DFT results

With rVV10, we obtain for TaPt2S2Se4 in P3m1 an elastic constant C33 of 36.05 GPa, an elastic constant C44 of 15.52 GPa and a Poisson's ratio (Hill average) of 0.267.

With PET-OMat-S (machine-learned potential), we obtain for Te in P3121 (remark: without LO-TO splitting) a highest zone-center phonon frequency of 133 cm⁻¹. Measurements on it find a highest zone-centre phonon of 141 cm⁻¹ (Raman at room temperature).

Calculations on HfPt3S8 in P-3m1 (-1.5% biaxial strain in the (0001) plane) with HSE06+D3(BJ) yield a volume of 17.9 Å³ per atom.

With hybrid DFT (HSE06), we obtain for cubic Ti2MoNi in Fm-3m, no. 225 (on the lattice of Ti2MoAl) a computed band gap of 0.00 eV.

With BEEF-vdW, we obtain for rhombohedral TlHCl2 in R-3m, no. 166 an elastic constant C44 of -0.59 GPa.

Calculations on trigonal CaZn2As2 in P-3m1, no. 164 (on the lattice of CaCd2As2) with DFT (LDA) yield a computed band gap of 0.00 eV.

Calculations on trigonal SnGeSi in P-3m1, no. 164 with MACE-MPA-0 (machine-learned potential) yield a volume of 25.9 Å³ per atom.

Calculations on cubic NbN in Pm-3m, no. 221 with hybrid DFT (HSE06) yield a volume of 12.5 Å³ per atom. Measurements on NbN (Fm-3m) find a volume of 10.52 Å³/atom (diffraction).

Calculations on Mg3MnSe2Te2 in R3m with PET-OMat-S+D3(BJ) (machine-learned potential) (remark: not the ground state) yield a shear modulus (Hill average) of 11.15 GPa, a Young's modulus (Hill average) of 30.80 GPa, an elastic constant C11 of 60.52 GPa, an elastic constant C12 of 34.39 GPa, an elastic constant C13 of 32.41 GPa and an elastic constant C33 of 69.38 GPa.

With r2SCAN+D3(BJ)-ATM, we obtain for rhombohedral B5As2P3 in R3m, no. 160 a mean electron effective mass of 0.31 electron masses.

With DFT (r2SCAN), we obtain for hexagonal LiAlS2 in P63/mmc, no. 194 a formation energy of -1.23 eV per atom.

Calculations on orthorhombic TiTaN2 in Pmmn, no. 59 with DFT-PBEsol yield an elastic Debye temperature of 628.4 K.

With DFT (r2SCAN), we obtain for trigonal SnHf3CGe3 in P3m1, no. 156 (on the lattice of SnPb3CGe3) (remark: without LO-TO splitting) a highest zone-center phonon frequency of 619 cm⁻¹.

Calculations on Mg3Se2Te in I-4m2 with SCAN yield a formation energy of -1.28 eV per atom.

With DFT-PBEsol, we obtain for Ba2HgIn in Fm-3m a density of states within about 0.2 eV of the Fermi level of 0.735 states/eV per atom and a mean Fermi velocity of 4.947 10⁵ m/s.

With DFT-PBEsol, we obtain for tetragonal MgNiO2 in I41/amd, no. 141 (+2% biaxial strain in the (001) plane) (remark: not the ground state) a net magnetic moment of 0.45 μB per atom.

Calculations on LaAs2P in Pm with DFT-PBEsol yield a volume of 22.7 Å³ per atom.

Calculations on RbAlBr6 in P1 with DFT (LDA) (remark: doubtful: it includes the strain energy of another functional's geometry) yield a formation energy of -1.32 eV per atom.

With DFT (r2SCAN), we obtain for monoclinic Rb2AcYTe4 in P2/m, no. 10 a volume of 40.9 Å³ per atom.

Calculations on Pb3Mg2S3Se2 in R3m with DFT-PBEsol (remark: doubtful) yield a mean electronic relative permittivity of 11.41, a mean lattice thermal conductivity at 300 K of 1.305 W/(m K), a lattice thermal conductivity across the c axis at 300 K of 1.304 W/(m K), a lattice thermal conductivity along the c axis at 300 K of 1.307 W/(m K), a mean lattice thermal conductivity at 300 K with a single isotope of each element of 1.308 W/(m K) and a long-wavelength refractive index (mean over directions) of 3.378.

Calculations on tetragonal CdCuZn2 in P4/mmm, no. 123 with DFT-PBEsol yield a resistivity times mean free path, ρλ (in the basal plane) of 10.23 10⁻¹⁶ Ω m², a resistivity times mean free path, ρλ (along c) of 11.81 10⁻¹⁶ Ω m² and a Poisson's ratio (Hill average) of 0.380.

With hybrid DFT (HSE06), we obtain for triclinic BaBTe3 in P1, no. 1 a computed band gap of 1.30 eV.

Calculations on rhombohedral CdIn2GeO6 in R-3, no. 148 with PET-MAD-S 1.6 (machine-learned potential) yield a lowest optical phonon at the zone centre (negative if imaginary) of 95.07 cm⁻¹, a mean lattice thermal conductivity at 300 K of 7.001 W/(m K), a lattice thermal conductivity across the c axis at 300 K of 6.877 W/(m K), a lattice thermal conductivity along the c axis at 300 K of 7.248 W/(m K) and a mean lattice thermal conductivity at 300 K with a single isotope of each element of 7.039 W/(m K).

With PET-MAD-S 1.6+D3(BJ) (machine-learned potential), we obtain for cubic ZnHg3Te4 in P-43m, no. 215 a formation energy of -0.28 eV per atom.